[revM11] zirconium germanate (C2/c, monoclinic), Na substituting for Zr, 1 in every 4 substituted: calculated widest gap near the Fermi level = 2.976 eV, calculated gap between filled and empty levels = 0.000 eV, net spin moment of the cell = 3 μB, largest spin moment on one atom = 0.647 μB
[vdW-DF-cx] germanium disulfide (P42/nmc, tetragonal), Cd substituting for Ge, 1 in every 8 substituted: calculated widest gap near the Fermi level = 1.041 eV, calculated gap between filled and empty levels = 0.000 eV [observed: undoped GeS2 (amorphous): optical gap = 3.15 eV]
[PBE0] LiScIrSb (lithium scandium iridium antimonide) (F-43m, cubic), Na substituting for Li, doped with 25% sodium: calculated widest gap near the Fermi level = 1.908 eV, calculated gap between filled and empty levels = 1.908 eV
[HSE] Mg3Al2GeO8 (Cm, monoclinic): calculated widest gap near the Fermi level = 4.698 eV, calculated gap between filled and empty levels = 4.698 eV
[r²SCAN+rVV10] 2H-YCuO2, Cd substituting for Y, 1 in every 8 substituted: calculated widest gap near the Fermi level = 2.587 eV, calculated gap between filled and empty levels = 0.000 eV [observed: undoped YCuO2 (phase not stated): optical gap = 3.5 eV]
[GGA-PBEsol] Sr4PbO5 (strontium lead oxide) (I4, tetragonal), neutral Sr on the Pb site, supercell of 40 atoms: calculated widest gap near the Fermi level = 2.543 eV, calculated gap between filled and empty levels = 2.543 eV
[r²SCAN+D3(BJ)-ATM] Ag3TaSe2Te2 (Cmm2, orthorhombic), S substituting for Te, 1 in every 8 substituted: calculated widest gap near the Fermi level = 1.552 eV, calculated gap between filled and empty levels = 1.552 eV
[HSE] ordered GaP0.8Sb0.2 (Cm, monoclinic), Cd substituting for Ga (site 3 of 5), 1 in every 15 substituted: calculated widest gap near the Fermi level = 0.723 eV, calculated gap between filled and empty levels = 0.000 eV
[B1WC] 3R-silver aluminate, Nb substituting for Al, 1 in every 13 substituted: calculated widest gap near the Fermi level = 1.773 eV, calculated gap between filled and empty levels = 0.469 eV [observed: undoped AgAlO2 (3-layer polytype, R-3m): band gap = 3.2 eV (powder, diffuse reflectance)]
[HSE] chalcopyrite cadmium germanium arsenide, Y substituting for Cd, 1 in every 10 substituted: calculated widest gap near the Fermi level = 0.540 eV, calculated gap between filled and empty levels = 0.000 eV [observed: undoped CdGeAs2 (I-42d): band gap = 0.53 eV (0 K)]
[TASK] Zn2SnSe4 (zinc tin selenide) (P-42m, tetragonal): calculated widest gap near the Fermi level = 1.381 eV, calculated gap between filled and empty levels = 1.381 eV
[optB88-vdW] Na2MgAlF7 (sodium magnesium aluminum fluoride) (Imma, orthorhombic), neutral F vacancy defect (next to 1 Al and 1 Mg), supercell of 44 atoms: calculated widest gap near the Fermi level = 5.008 eV, calculated gap between filled and empty levels = 0.936 eV
[EV93] MgSe2 (Pnnm), neutral Mg interstitial, 24-atom cell: calculated widest gap near the Fermi level = 1.292 eV, calculated gap between filled and empty levels = 1.292 eV
[DFT-LDA] Pb6SnSSe6 (Cm), neutral Pb vacancy (site 4 of 6), 42-atom cell: calculated widest gap near the Fermi level = 0.406 eV, calculated gap between filled and empty levels = 0.000 eV
[HSE] ordered PbS0.5Se0.25Te0.25 (P-1, triclinic), neutral Pb vacancy defect (next to 3 S and 3 Se), supercell of 32 atoms: calculated widest gap near the Fermi level = 1.126 eV, calculated gap between filled and empty levels = 0.000 eV
[HSE] copper metasilicate (Pmma, orthorhombic) (remark: not the ground state; doubtful): calculated widest gap near the Fermi level = 3.791 eV [observed: CuSiO3 (dehydrated dioptase, R-3): band gap = 3.52 eV (powder, 300 K, UV-VIS reflectance)]
[HSE] Ba2LaRuO6 (barium lanthanum ruthenium oxide) (P-1, triclinic), Na substituting for Ba, 1 in every 6 substituted (remark: not the ground state; doubtful): calculated widest gap near the Fermi level = 0.683 eV
[r²SCAN] Y3O4Br (Cmcm, orthorhombic), I substituting for Br, 1 in every 4 substituted: calculated widest gap near the Fermi level = 5.041 eV, calculated gap between filled and empty levels = 5.041 eV
[r²SCAN] Ge6SSeTe4 (P1, triclinic), neutral Te vacancy defect (site 1 of 4), supercell of 24 atoms: calculated widest gap near the Fermi level = 0.364 eV, calculated gap between filled and empty levels = 0.364 eV
[HSE] PrC3O6H3 (R3m) (remark: doubtful): calculated widest gap near the Fermi level = 5.099 eV
[HSE] YSc3In2N6 (P-3m1), neutral Sc-on-In antisite, 36-atom cell: calculated widest gap near the Fermi level = 1.901 eV, calculated gap between filled and empty levels = 1.901 eV
[HSE] SrCaMnSe3 (strontium calcium manganese selenide) (Cmcm, orthorhombic), Ag substituting for Mn, 1 in every 6 substituted (remark: not the ground state): calculated widest gap near the Fermi level = 2.031 eV, calculated gap between filled and empty levels = 0.000 eV, net spin moment of the cell = 24 μB, largest spin moment on one atom = 4.391 μB
[HSE] Li5AlS4 (lithium aluminum sulfide) (P21/m, monoclinic), neutral native Al interstitial, supercell of 40 atoms: calculated widest gap near the Fermi level = 1.915 eV, calculated gap between filled and empty levels = 0.000 eV
[GGA-PBEsol] rhombohedral barium bismuthate (R-3, rhombohedral): calculated widest gap near the Fermi level = 0.268 eV, calculated gap between filled and empty levels = 0.268 eV